Calculated properties

Ag2SnCl6 (R-3), under biaxial strain of -3% in the (0001) plane by DD-PBE0 => calculated smallest direct gap 3.928 eV
LiNaSO4 (I-4) by TASK => electron effective mass 0.67 m_e
Ir7Co (Fm-3m) by SevenNet-l3i5 (machine-learned potential) => bulk modulus 328 GPa
V3C (Pnma) by DFT-PBEsol => volume 11 Å³/atom
HfSnS2Se2 (P-3m1) by r2SCAN+D3(BJ) => formation energy -1.1 eV/atom
Pb3S2Te (P-3m1), P-3m1 order with 17% unlike pairs by DFT-r2SCAN => volume 29 Å³/atom
cubic potassium magnesium chloride by DFT-PBEsol => Poisson's ratio (Hill average) 0.258, longitudinal speed of sound in a polycrystal 5.121 km/s, transverse speed of sound in a polycrystal 2.924 km/s, elastic Debye temperature 334.6 K
CrFe5Cu2 (I4/mmm) by DFT-r2SCAN (remark: doubtful) => volume 12 Å³/atom
Ti2VSn (P42/mmc) by DFT-HSE06 => density of states within about 0.4 eV of the Fermi level 0.549 states/eV per atom, largest spin moment on one atom 2.320 μB
LaNiAl (C2/m) by r2SCAN+rVV10 => volume 21 Å³/atom
manganese aluminum boride MAB phase, under uniaxial strain of +1% in the [001] direction by DFT-r2SCAN => density of states within about 0.2 eV of the Fermi level 0.339 states/eV per atom, spin polarisation near the Fermi level 73.29 %, largest spin moment on one atom 0.542 μB, energy relative to the unstrained cell 1.361 meV/atom, uniaxial stress, positive in tension 4.527 GPa [measured: unstrained Mn2AlB2 (Cmmm): ordered moment = 0.71 μB (for Mn, 1.6 K, neutron powder diffraction)]
α-diplatinum silicide, +2% strain along the [110] axis, no transverse cell relaxation by DFT-r2SCAN => mean distance to the nearest neighbour 2.487 Å, shortest distance from Si to its first shell of neighbours 2.487 Å, longest distance from Si to its first shell of neighbours 2.487 Å
tin carbide (SnC) (P3m1) by DFT-r2SCAN => formation energy 1.2 eV/atom
Mg4Rh2IrAu (R-3m) by SevenNet-0 (machine-learned potential) => bulk modulus 114 GPa
ordered Cd0.75Zn0.25S0.25Se0.75 (P3m1) by WC => formation energy -0.6 eV/atom
TiFeCoIn (F-43m), in the TiFeCoAl lattice by DFT-PBEsol => density of states within about 0.2 eV of the Fermi level 0.227 states/eV per atom, mean Fermi velocity 2.538 10⁵ m/s, shear modulus (Hill average) 134.3 GPa, Young's modulus (Hill average) 352.9 GPa, elastic constant C11 468.3 GPa, elastic constant C12 241.1 GPa
tetrapalladium sulfide (Pd4S) (P-421c) by DFT-r2SCAN => density of states within about 0.4 eV of the Fermi level 0.581 states/eV per atom
Mg2CuInS4 (I-42m) by DFT-r2SCAN => formation energy -1.1 eV/atom
BeHg3Se2Te2 (Cmm2) by PET-MAD-S 1.6+D3(BJ) (machine-learned potential) => bulk modulus 50 GPa
Mg4ZnCdO6 (C2), under uniaxial strain of +2% in the [010] direction by DFT-HSE06 => calculated smallest direct gap 3.998 eV, hole mass (harmonic mean over directions) 0.900 m_e, energy relative to the unstrained cell 2.945 meV/atom, uniaxial stress, positive in tension 4.782 GPa
In4GaB2P7 (Imm2), +2% biaxial strain in the (010) plane by DFT-PBEsol => onset of strong absorption (10 per μm) 1.927 eV, reflectance at 589 nm 40.42 %, refractive index at 589 nm 4.365, extinction coefficient at 589 nm 0.723, refractive index at 193 nm 1.200, extinction coefficient at 193 nm 2.536
ordered Cs0.75Rb0.25Br (Im-3m) by DFT-PBEsol => calculated smallest direct gap 4.184 eV
Nb3CoNi2Si3 (P3m1), on the lattice of V3CoNi2Si3 by DFT-r2SCAN => density of states within about 0.2 eV of the Fermi level 0.383 states/eV per atom
ZrV3O6 (R-3) by DFT-r2SCAN => volume 12 Å³/atom
NaMn3O6 (C2/m) by DFT-PBEsol => largest spin moment on one atom 2.513 μB
ordered Ga0.6Al0.4P0.8Sb0.2 (Imm2), (001) in-plane biaxial strain of +4.5%, no out-of-plane cell relaxation by DFT-r2SCAN => electron effective mass 0.13 m_e
Ga2AlB2N5 (R3m) by DFT-HSE06 => calculated smallest direct gap 4.103 eV
Y2Cu4As5 (I4/mmm) by r2SCAN+rVV10 => density of states within about 0.4 eV of the Fermi level 0.295 states/eV per atom
MgTiAg4 (Cmmm), under uniaxial strain of +0.75% in the [100] direction by r2SCAN+SOC => density of states within about 0.2 eV of the Fermi level 0.448 states/eV per atom
La2YIn3S6 (C2/m) by SevenNet-0 (machine-learned potential) => volume 28 Å³/atom
CoPt (P4/mmm), in the RuPt lattice by PBEsol+DMFT => largest lasting moment of a d shell in the paramagnet 1.689 μB, largest instantaneous moment of a d shell 1.956 μB, mass enhancement of the quasiparticles 5.100
MgCu2I4 (I-42m) by DFT-r2SCAN => volume 33 Å³/atom